Simulation summary

At the DFT (r2SCAN) level, Rb₂SBr₆ (space group Fm3̄m) (remark: without LO-TO splitting) shows a top optical phonon of 299 cm⁻¹.
As measured, unstrained Cu2HgSnS4 (I-42m) has a band gap of 0.83 eV (powder, UV/Vis/NIR diffuse reflectance). At the r²SCAN+SOC level, Cu2HgSnS4 (space group I-42m) (+0.75% biaxial strain in the (001) plane) shows a theoretical band gap of 0.00 eV.
According to DFT (PBEsol), InAl4N5 (space group Imm2) has a volume of 11.3 Å³ per atom.
According to DFT (PBEsol), Sr4Mn4Sn3Ge (space group I4mm) (remark: not the ground state) has a net moment of 1.22 μB per atom.
According to r²SCAN0, K₂BrClF₂ (space group I4mm) has a volume of 22.8 Å³ per atom.
At the PET-MAD-S 1.6 (machine-learned potential) level, Zr3Mo (space group Immm) shows an energy of formation of -0.02 eV per atom.
According to r²SCAN+D3(BJ), AgAlGeSe₂S₂ (space group C2) has a mean electron mass of 0.26 electron masses.
According to DD-PBE0, CdZn₃S₂Se₂ (space group Amm2) (constrained to the MgZn₃S₂Se₂ lattice) has a theoretical band gap of 2.42 eV.
According to HLE17, GaGeIO6 (space group P312) has a mean electron mass of 0.65 electron masses.
At the PET-OMat-S (machine-learned potential) level, Sc4Co (space group P-1) shows a volume of 21.0 Å³ per atom.
According to DFT (r2SCAN), CaPtAs₂O₈ (space group C2/m) (biaxial ε_∥ = +1%, (001) plane) (remark: doubtful: two programs disagree under PBEsol) has a shortest distance from O to its first shell of neighbours of 1.644 Å.
According to PBE0-1/3, AgCuIn₂Se₄ (space group I4̄) (4 GPa) has a volume of 24.7 Å³ per atom.